First-principles data

RuPt₂ in Immm, orthorhombic was studied in r²SCAN, where its electronic DOS in a window of about ±0.2 eV centered on the Fermi energy equals 1.532 states/eV per atom and its Fermi velocity averaged over the Fermi surface equals 3.462 10⁵ m/s.

Within GGA-PBE, Pb₂Au₃Sb₃O₈ in R32, rhombohedral is found to have an electronic DOS in a window of about ±0.4 eV centered on the Fermi energy of 0.379 states/eV per atom.

Within GFN1-xTB (tight binding), zinc-blende SiGe in F4̄3m, cubic ((001)-plane biaxial strain: -2.25%) (remark: without LO-TO splitting) is found to have a highest phonon wavenumber at q = 0 (without LO–TO splitting) of 348 cm^-1. In the lab, Si0.5Ge0.5 (diamond-type random alloy, Fd-3m) shows a highest zone-centre phonon of 490 cm⁻¹ (film, 300 K, Raman scattering).

rock-salt SnTe was studied in DFT-LDA, where its mean atomic volume equals 30.5 Å³/atom. In experiments on it, the volume is 31.55 Å³/atom (diffraction).

A two-dimensional structure of CuBr was studied in revTPSS, where its E_vac − E_VBM equals 5.22 eV.

MgCdSc₄O₈ in F4̄3m, cubic was studied in GGA-PBEsol, where its frequency of the lowest Γ-point optical mode (negative values denote imaginary frequencies) equals 124.0 cm^-1, its mean clamped-ion dielectric constant equals 4.316, its mean long-wavelength refractive index equals 2.078 and its birefringence n∥ − n⊥ relative to the optic axis equals 0.000.

Within PET-OMat-S (machine-learned potential), In₃N₂P in P3m1, trigonal is found to have an enthalpy of formation of 0.09 eV/atom.

TiTa₂Al₉ in Fmmm, orthorhombic ((001)-plane biaxial strain: +1.5%) was studied in PET-OMat-S (machine-learned potential) (remark: without LO-TO splitting), where its highest phonon wavenumber at q = 0 (without LO–TO splitting) equals 353 cm^-1.

ScInSe₃ in I4̄m2, tetragonal ((001)-plane biaxial strain: +1.5%) was studied in GGA-PBEsol (remark: doubtful: the gap is so narrow that the bands may be crossed or inverted), where its theoretical direct band gap equals 0.095 eV.

CsCl-type RuAl (uniaxially strained by +2.4% along [110]) was studied in GGA-PBE (remark: without LO-TO splitting), where its highest phonon wavenumber at q = 0 (without LO–TO splitting) equals 319 cm^-1.

MnCo in Pm3̄m, cubic was studied in DFT-LDA, where its mean atomic volume equals 10.8 Å³/atom.

GeSiO₄ in P2₁, monoclinic ((001)-plane biaxial strain: +0.75%) was studied in GGA-PBE, where its first-shell Ge bond distance (max.) equals 1.768 Å and its strain along the (001) plane normal equals -0.103 %.

Within SCAN, Sb in Cmce, orthorhombic is found to have an electronic DOS in a window of about ±0.4 eV centered on the Fermi energy of 0.254 states/eV per atom.

Within GGA-PBE, Al4GeO8 in C2/m is found to have a mean radius of the first coordination shell around the aluminum site of 1.877 Å.

Within PET-OMat-S (machine-learned potential), Ti₂Ta₂Ru₅Ni in P4mm, tetragonal is found to have a frequency of the lowest Γ-point optical mode (negative values denote imaginary frequencies) of 51.97 cm^-1.

GeSi₃O₈ in R3m, rhombohedral was studied in HSE06@PBE, where its theoretical band gap equals 6.44 eV.

In₃GaAlN₅ in R3m, rhombohedral was studied in MACE-MPA-0+D3(BJ) (machine-learned potential), where its enthalpy of formation equals -0.36 eV/atom.

RuRh in Cmmm, orthorhombic (at the lattice parameters of RuAg) was studied in LAK, where its theoretical band gap equals 0.00 eV.

Within GGA-PBEsol, ZnSiCS in P3m1, trigonal is found to have a harmonic mean of the directional hole effective masses of 0.553 m₀, a Hill shear modulus of 85.33 GPa, an E_Hill of 211.9 GPa, a C11 of 259.2 GPa and a C12 of 74.14 GPa.

AlB₇N₈ in Imm2, orthorhombic was studied in GFN1-xTB (tight binding) (remark: doubtful: it relaxed to a cell whose proportions differ from the given one's by over 8%), where its theoretical band gap equals 0.27 eV.

VN in P63/mmc (-2% biaxial strain in the (0001) plane) was studied in rSCAN, where its theoretical band gap equals 0.00 eV. In experiments on unstrained VN (NaCl type, Fm-3m), the band gap is 0 eV (a metal, no gap).

Within GGA-PBEsol, Zr₃Cu₄Ga₂ in P6̄2m, hexagonal is found to have a mean atomic volume of 15.7 Å³/atom.

Within PBE+U, CsNa3Mn2F12 in P-4m2 is found to have a maximum spin magnetic moment on a single atom of 2.970 Bohr magnetons.

Within GGA-PBEsol, Ni in Fm-3m is found to have a lattice parameter along the a axis of 3.464 Å, a theoretical density of 9.377 g/cm³, an average nearest-neighbor distance of 2.450 Å, a minimum distance from Ni to its nearest neighbors of 2.450 Å and a first-shell Ni bond distance (max.) of 2.450 Å. Experimentally, Ni (Fm-3m) has a = 3.518 Å (fcc) and a density of 8.902 g/cm³ (cubic close-packed, 298 K).

Within GGA-PBEsol, rutile CoF₂ (shear strain of +4.5% between the [100] and [001] directions) is found to have a maximum spin magnetic moment on a single atom of 2.683 Bohr magnetons, a ΔE vs. the undeformed cell of 2.664 meV atom⁻¹ and a shear stress component of 1.676 GPa. In experiments on unstrained CoF2 (rutile, P42/mnm), the ordered moment is 2.57 μB (powder, for Co, neutron diffraction).

Within GGA-PBE, Mg₃Co₂Ga₇ in C2/c, monoclinic is found to have a net spin moment of 0.00 μ_B/atom.

Within GFN1-xTB (tight binding), In₆P₅As in P3m1, trigonal is found to have a Hill shear modulus of 23.06 GPa, an E_Hill of 61.88 GPa, a C11 of 97.50 GPa, a C12 of 51.31 GPa, a C13 of 42.28 GPa and a C33 of 120.6 GPa.

Nb₃Sn in Pm3̄m, cubic was studied in GGA-PBEsol, where its theoretical density equals 9.083 g/cm³, its average nearest-neighbor distance equals 2.951 Å, its lattice parameter along the a axis equals 4.173 Å and its average of the 12 shortest interatomic distances from the Nb site equals 2.951 Å. In the lab, Nb3Sn (Cr3Si type, Pm-3n) shows a density of 8.95 g/cm³.

Within revTPSS, Ta3W2Ru5 in P4/mmm (remark: doubtful: it includes the strain energy of another functional's geometry) is found to have an enthalpy of formation of -0.09 eV/atom.

Zn₂HfSiO₆ in R3, rhombohedral was studied in MACE-MPA-0 (machine-learned potential), where its Hill shear modulus equals 28.57 GPa, its E_Hill equals 79.76 GPa, its C11 equals 279.3 GPa, its C12 equals 121.9 GPa, its C13 equals 51.87 GPa and its C33 equals 186.8 GPa.

Within optB88-vdW, a two-dimensional structure of ZrSSe (remark: doubtful) is found to have an electron affinity χ of 5.33 eV.

ZrTi₃Si₂Ge₂ in Pmm2, orthorhombic (under 8 GPa) was studied in r²SCAN, where its electronic DOS in a window of about ±0.2 eV centered on the Fermi energy equals 0.500 states/eV per atom.